First-principles data

Calculations on trigonal Zr<sub>5</sub>C<sub>4</sub>Cl<sub>2</sub> (P-3m1, trigonal) with r2SCAN yield a magnetic moment per atom of 0.0 μB per atom. Calculations on trigonal Ba<sub>6</sub>Gd<sub>2</sub>Te<sub>3</sub>O<sub>18</sub> (P-3, trigonal) with r2SCAN yield a shear modulus μ of 52 GPa and a Young's modulus of 133 GPa. With Boltzmann equation in r2SCAN+U, we obtain for orthorhombic NaNi<sub>2</sub>O<sub>4</sub> (Imma, orthorhombic) (remark: without scattering by spins) a lattice thermal conductivity anisotropy κ<sub>max</sub>/κ<sub>min</sub> at room temperature (r2SCAN+U) of 1.7, a lattice thermal conductivity along the least conductive direction at room temperature (r2SCAN+U) of 5.93 W/m·K and a κ<sub>l</sub>,avg (300 K, phonon BTE, r2SCAN+U) of 7.64 W/m·K. With r2SCAN, with independent particles, we obtain for BaLaIr3Ge5 (P4mm) (gap: HSE06) a thickness for OD 3 at 193 nm of 51 nm, a n (film, λ = 193 nm) of 1.83 and a film extinction coefficient at 193 nm of 2.08. Calculations on monoclinic LiNbMoS<sub>4</sub> (P2/m, monoclinic) (temperature: 300, mass of: Li, mass: 1.0) with Boltzmann equation in r2SCAN+rVV10, with Li's mass set to 1 yield a relative coherence contribution to the lattice thermal conductivity at room temperature (BTE, r2SCAN, one element's mass changed) of 0.44 %, a Γ<sub>4ph</sub>/Γ<sub>total</sub> of heat-carrying phonons at room temperature (r2SCAN, BTE, mass of one element changed) of 2.4 %, a Λ<sub>50</sub> at room temperature (phonon BTE, r2SCAN, mass of one element changed) of 102.7 nm, a r2SCAN phonon thermal conductivity in the a direction at room temperature from Boltzmann transport theory with one element's mass artificially altered of 45.96 W/m·K, a phonon thermal conductivity along the b axis at room temperature from r²SCAN Boltzmann transport calculations with the mass of one atomic species modified of 49.45 W/m·K and a phonon thermal conductivity in the c direction at room temperature from the BTE with r2SCAN force constants and one element assigned a different mass of 4.07 W/m·K. With r2SCAN+rVV10, we obtain for hexagonal ZrN (P6<sub>3</sub>/mmc, hexagonal) a K<sub>0</sub> of 264 GPa. Experimentally, ZrN (Fm-3m) has a bulk modulus of 248 GPa. Calculations on tetragonal Ir<sub>3</sub>AlGe<sub>3</sub> (P4<sub>1</sub>2<sub>1</sub>2, tetragonal) with r2SCAN yield a mean atomic volume of 16 Å³/atom. With r2SCAN+rVV10, we obtain for MgZn3S4 (I-42m) a magnetic moment per atom of 0.0 μB per atom. Calculations on hexagonal W<sub>3</sub>MoS<sub>8</sub> (P-6m2, hexagonal) with a fit to the RPA's screening (on r2SCAN's bands) yield an inverse screening length of 1.37 Å⁻¹. Calculations on orthorhombic MgZn<sub>2</sub>O<sub>3</sub> (Immm, orthorhombic) (carriers: electrons) with PBEsol, with the gap widened to HSE06's yield an electronic part of the relative permittivity after widening the bandgap to that of HSE06 of 4.0 and a static dielectric constant ε<sub>0</sub> with a scissor correction to the HSE06 gap of 19.6. Calculations on monoclinic Cs<sub>2</sub>SnGeTe<sub>4</sub> (P2<sub>1</sub>/c, monoclinic) with r2SCAN+rVV10 yield a K<sub>0</sub> of 14 GPa. With Boltzmann equation in r2SCAN+rVV10, we obtain for trigonal MgCdS<sub>2</sub> (P3m1, trigonal) (temperature: 300) a mean phonon Γ/ω (r2SCAN+vdW, 300 K) of 1.0 % and a wave-like tunneling fraction of the lattice thermal conductivity at room temperature from the Boltzmann transport equation with r2SCAN of 2.24 %. With r2SCAN+U, we obtain for monoclinic FeV<sub>2</sub>O<sub>6</sub> (P2<sub>1</sub>/c, monoclinic) (remark: the magnetic order is undecided) a magnetic moment per atom of 0.0 μB per atom. With r2SCAN+rVV10, we obtain for monoclinic TlBi<sub>3</sub>Te<sub>2</sub>I<sub>6</sub> (Pc, monoclinic) a magnetic moment per atom of 0.0 μB per atom. With r2SCAN+U, we obtain for triclinic WMo<sub>3</sub>O<sub>6</sub> (P1, triclinic) a mean atomic volume of 12 Å³/atom. With r2SCAN, we obtain for the (221) tetragonal GeSi<sub>15</sub>C<sub>16</sub> surface (P-42m, tetragonal) (remark: may be polar) a specific surface energy of 4.0 J/m2. Calculations on monoclinic ReAl<sub>2</sub>Sn (P2<sub>1</sub>/c, monoclinic) with r2SCAN yield an E<sub>f</sub> of -0.1 eV per atom. Calculations on trigonal Bi<sub>3</sub>Ni<sub>2</sub>TaO<sub>9</sub> (P3c1, trigonal) with r2SCAN+U yield a maximum atomic magnetic moment μ<sub>max</sub> of 1.69 μB, a spontaneous magnetization of 0.00 T and an energy gain of the FM state over the most stable alternative spin configuration of -33 meV per magnetic atom. With r2SCANh, of the electrons alone, at long wavelengths, we obtain for orthorhombic ZnAlON (Pna2<sub>1</sub>, orthorhombic) a birefringence Δn of 0.008 and a refractive index n of 1.999. Calculations on Ca2TiS4 (Pbam) with r2SCAN+rVV10 yield a mean atomic volume of 21 Å³/atom. With PBEsol, we obtain for Cr3BeSiB4 (Imm2) a K<sub>0</sub> of 267 GPa. Calculations on Ti<sub>2</sub>InN MAX phase (spin-orbit: if heavy) with isotropic Eliashberg theory in r2SCAN yield a T<sub>c</sub> (iso. Eliashberg, r2SCAN, incl. any SOC correction) of 1.0 K. With r2SCAN, we obtain for tetragonal Be<sub>3</sub>CoS<sub>4</sub> (I-42m, tetragonal) a magnetic moment per atom of 0.0 μB per atom. Calculations on LiNi4O8 (C2/m) with r2SCAN+U yield a mass density of 4.64 g/cm3 and an energy above the convex hull of competing phases of 82 meV atom⁻¹. With r2SCAN, with independent particles, we obtain for hexagonal DyHg<sub>2</sub> (P6/mmm, hexagonal) a film extinction coefficient at 193 nm of 1.71, a n (film, λ = 193 nm) of 0.69 and a thickness for OD 3 at 193 nm of 68 nm. Calculations on monoclinic SrTa<sub>4</sub>O<sub>8</sub> (Cm, monoclinic) with r2SCAN, from the optical spectrum yield a free-carrier plasma energy of 2.00 eV. With a fit to the RPA's screening (on r2SCAN's bands), we obtain for tetragonal HgSiN<sub>2</sub> (I-42d, tetragonal) an inverse screening length of 1.43 Å⁻¹. Calculations on monoclinic ZnSb<sub>2</sub> (P2<sub>1</sub>/c, monoclinic) (temperature: 600, bands: hse06, carriers: electrons, doping: 19) with perturbation theory (r2SCAN) yield an ion-clamped dielectric constant passed to AMSET of 13.9. With r2SCAN+rVV10, we obtain for monoclinic ZnSb<sub>2</sub>O<sub>4</sub> (C2/m, monoclinic) a magnetic moment per atom of 0.0 μB per atom. Calculations on HfSnO4 (P-421m) (temperature: 300) with r2SCAN yield a largest eigenvalue of κ<sub>lat</sub> (r2SCAN, phonon BTE, T = 300 K) of 25.54 W/m·K, an average lattice thermal conductivity κ<sub>L</sub> at room temperature without isotope scattering (Boltzmann transport equation, r2SCAN) of 21.35 W/m·K, a relative weight of four-phonon processes in the scattering of heat-conducting phonons at room temperature (r2SCAN Boltzmann transport) of 3.9 %, a thermal-conductivity-weighted median phonon mean free path at room temperature from r2SCAN BTE calculations of 78.1 nm, a κ<sub>lat</sub> along the a axis at room temperature from the phonon Boltzmann equation in r2SCAN of 18.75 W/m·K and a r2SCAN lattice thermal conductivity κ<sub>L</sub> in the b direction at room temperature from the phonon Boltzmann equation of 18.75 W/m·K. With r2SCAN, we obtain for WC-type HfS an rms electron velocity at the Fermi level of 3.44 10⁵ m/s, an unscreened plasma frequency along a of 0.93 eV, an unscreened plasma frequency along b of 0.93 eV and a Drude plasma frequency for E ∥ c of 1.19 eV. With r2SCAN, we obtain for rhombohedral Na<sub>2</sub>BaW<sub>2</sub>O<sub>8</sub> (R-3, rhombohedral) a magnetic moment per atom of 0.0 μB per atom.